Crystal  Space group  Case  Method  Remark  Result  expt.
trigonal PtTiS2Se2  P3m1  -  PBE+D3(BJ)  -  density 6.419 g/cm^3; average nearest-neighbor distance 2.452 Å; unit cell dimension a 3.543 Å; c lattice constant 22.13 Å; mean Ti-site bond distance (CN = 6) 2.505 Å  -
rhombohedral Zn3PtSiS2  R-3m  -  GGA-PBEsol  -  density 6.832 g/cm^3; average nearest-neighbor distance 2.360 Å; unit cell dimension a 5.880 Å; c lattice constant 11.77 Å; mean Zn-site bond distance (CN = 2) 2.368 Å  -
cubic magnesium hexafluorozirconate  Fm-3m  -  GGA-PBE  -  density 2.916 g/cm^3; average nearest-neighbor distance 2.005 Å; unit cell dimension a 8.056 Å; mean Mg-site bond distance (CN = 6) 2.002 Å  -
tetragonal zirconium germanate  I-4m2  -  GGA-PBEsol  -  density 5.062 g/cm^3; average nearest-neighbor distance 1.931 Å; unit cell dimension a 3.819 Å; c lattice constant 10.25 Å; mean Ge-site bond distance (CN = 6) 1.929 Å  -
monoclinic SnGe5Se6  Pm  -  GGA-PBEsol  -  density 5.792 g/cm^3; average nearest-neighbor distance 2.666 Å; unit cell dimension a 4.036 Å; length of lattice vector b 11.93 Å; c lattice constant 5.693 Å; conventional-cell β 91.89 °  -
trigonal Sn3TeSe5  P3m1  -  PBE+D3(BJ)  -  density 6.150 g/cm^3; average nearest-neighbor distance 2.763 Å; unit cell dimension a 3.869 Å; c lattice constant 18.30 Å; mean Sn-site bond distance (CN = 6) 2.775 Å  -
Cr3FeSi4  R3  -  GGA-PBEsol  -  density 5.786 g/cm^3; average nearest-neighbor distance 2.291 Å; unit cell dimension a 6.430 Å; c lattice constant 7.796 Å; mean Fe-site bond distance (CN = 13) 2.593 Å  -
cubic strontium  Im-3m  -  GGA-PBEsol  -  density 2.854 g/cm^3; average nearest-neighbor distance 4.046 Å; unit cell dimension a 4.672 Å; mean Sr-site bond distance (CN = 8) 4.046 Å  density 2.52 g/cm³ (γ, bcc, high-temperature phase, actual measurement temperature unclear), a = 4.85 Å (γ, cI2)
monoclinic InCsS3  P21/c  -  GGA-PBEsol  -  density 3.493 g/cm^3; average nearest-neighbor distance 2.508 Å; unit cell dimension a 7.871 Å; length of lattice vector b 11.78 Å; c lattice constant 7.058 Å; conventional-cell β 92.21 °  -
rhombohedral BiLiS3  R-3c  -  GGA-PBE  -  density 4.476 g/cm^3; average nearest-neighbor distance 2.456 Å; unit cell dimension a 7.228 Å; c lattice constant 15.36 Å; mean S-site bond distance (CN = 3) 2.621 Å  -
tetragonal Sn4RuIn  I4/mcm  -  GGA-PBE  -  density 7.975 g/cm^3; average nearest-neighbor distance 2.923 Å; unit cell dimension a 7.048 Å; c lattice constant 11.58 Å; mean In-site bond distance (CN = 10) 3.100 Å  -
cubic perovskite cesium lead iodide  -  -  r²SCAN  -  density 4.677 g/cm^3; average nearest-neighbor distance 3.437 Å; unit cell dimension a 6.349 Å; mean I-site bond distance (CN = 2) 3.174 Å  a = 6.289 Å (cubic perovskite)
trigonal Bi4InAu3  P-3m1  -  GGA-PBEsol  -  density 12.12 g/cm^3; average nearest-neighbor distance 2.894 Å; unit cell dimension a 4.596 Å; c lattice constant 23.10 Å; d_avg (Bi site to first-shell neighbours) 3.097 Å  -
rhombohedral Cu2OS  R-3m  -  GGA-PBE  -  density 6.123 g/cm^3; average nearest-neighbor distance 2.237 Å; unit cell dimension a 3.189 Å; c lattice constant 16.18 Å; mean Cu-site bond distance (CN = 6) 2.286 Å  -
orthorhombic Pb2Al2Ba3  Immm  -  r²SCAN  -  density 5.658 g/cm^3; average nearest-neighbor distance 3.112 Å; unit cell dimension a 4.678 Å; length of lattice vector b 5.302 Å; c lattice constant 20.83 Å; mean Pb-site bond distance (CN = 2) 2.832 Å  -
rock-salt VN  Fm-3m  -  GGA-PBE  -  density 6.167 g/cm^3; average nearest-neighbor distance 2.060 Å; unit cell dimension a 4.120 Å; mean V-site bond distance (CN = 6) 2.060 Å  density 6.13 g/cm³ (rock-salt (B1), theoretical density from lattice constant), a = 4.17 Å (NaCl type)
monoclinic CoCdPt2O4  P2/m  -  GGA-PBEsol  -  density 11.05 g/cm^3; average nearest-neighbor distance 1.934 Å; unit cell dimension a 5.480 Å; length of lattice vector b 2.855 Å; c lattice constant 6.332 Å; conventional-cell β 108.5 °  -
LuNbO4  Pmc21  -  GGA-PBE  -  density 7.533 g/cm^3; average nearest-neighbor distance 2.037 Å; unit cell dimension a 3.416 Å; length of lattice vector b 5.583 Å; c lattice constant 7.671 Å; mean Lu-site bond distance (CN = 7) 2.248 Å  -
InGaAl2Sb4  P3m1  P3m1 order with 10% unlike pairs  GGA-PBEsol  -  density 4.953 g/cm^3; average nearest-neighbor distance 2.684 Å; unit cell dimension a 4.404 Å; c lattice constant 28.96 Å  -
tetragonal SiAl2  I4/mmm  -  GGA-PBE  -  density 2.885 g/cm^3; average nearest-neighbor distance 2.727 Å; unit cell dimension a 2.919 Å; c lattice constant 11.08 Å; mean Si-site bond distance (CN = 12) 2.791 Å  -
orthorhombic Fe4AlZr  Pmma  AFM stacking of FM (110) layers  GGA-PBEsol  -  density 7.567 g/cm^3; average nearest-neighbor distance 2.417 Å  -
tetragonal ordered Na0.5Li0.5FeSb  P4mm  -  GGA-PBEsol  -  density 5.360 g/cm^3; average nearest-neighbor distance 2.704 Å; unit cell dimension a 3.764 Å; c lattice constant 8.422 Å; mean Sb-site bond distance (CN = 4) 2.607 Å  -
SrPd2As2  I4/mmm  -  GGA-PBE  -  density 7.324 g/cm^3; average nearest-neighbor distance 2.735 Å; unit cell dimension a 4.440 Å; c lattice constant 10.36 Å; mean Sr-site bond distance (CN = 16) 3.403 Å  a = 4.376, c = 10.167 Å (ThCr2Si2-type, collapsed tetragonal, powder XRD)
monoclinic ordered SnS0.25Se0.25Te1.5  Pm  -  rev-vdW-DF2  -  density 5.981 g/cm^3; average nearest-neighbor distance 2.821 Å; unit cell dimension a 7.191 Å; length of lattice vector b 4.147 Å; c lattice constant 12.59 Å; conventional-cell β 92.10 °  -
Pb3P2As4I4  P3m1  -  GGA-PBE  -  density 4.686 g/cm^3; average nearest-neighbor distance 2.546 Å; unit cell dimension a 7.260 Å; c lattice constant 11.57 Å; d_avg (Pb site to first-shell neighbours) 3.597 Å  -
MnFeCoIn  F-43m  -  GGA-PBEsol  doubtful  density 9.098 g/cm^3  -
tetragonal Hf2PbCaO6  P4/mmm  -  GGA-PBE  -  density 8.200 g/cm^3; average nearest-neighbor distance 2.230 Å; unit cell dimension a 4.137 Å; c lattice constant 8.284 Å; mean Hf-site bond distance (CN = 6) 2.070 Å  -
hexagonal Al3Cu3Ni2  P-6m2  -  GGA-PBE  -  density 6.062 g/cm^3; average nearest-neighbor distance 2.399 Å; unit cell dimension a 4.045 Å; c lattice constant 7.519 Å; mean Ni-site bond distance (CN = 11) 2.542 Å  -
InGa  C2/m  -  GGA-PBEsol  -  density 6.902 g/cm^3  -
rhombohedral NbZrCSi  R3m  -  GGA-PBEsol  -  density 6.300 g/cm^3; average nearest-neighbor distance 2.342 Å; unit cell dimension a 3.210 Å; c lattice constant 19.87 Å; mean Zr-site bond distance (CN = 3) 2.267 Å  -
NiAs-type titanium arsenide  -  -  GGA-PBE  -  density 5.734 g/cm^3; average nearest-neighbor distance 2.610 Å; unit cell dimension a 3.663 Å; c lattice constant 6.122 Å; mean Ti-site bond distance (CN = 8) 2.723 Å  a = 3.64, c = 6.15 Å (β, NiAs type)
tetragonal ordered Si0.25Ge0.75  P-4m2  -  GGA-PBEsol  -  density 4.605 g/cm^3; average nearest-neighbor distance 2.424 Å; unit cell dimension a 3.974 Å; c lattice constant 5.616 Å; mean Si-site bond distance (CN = 4) 2.415 Å  -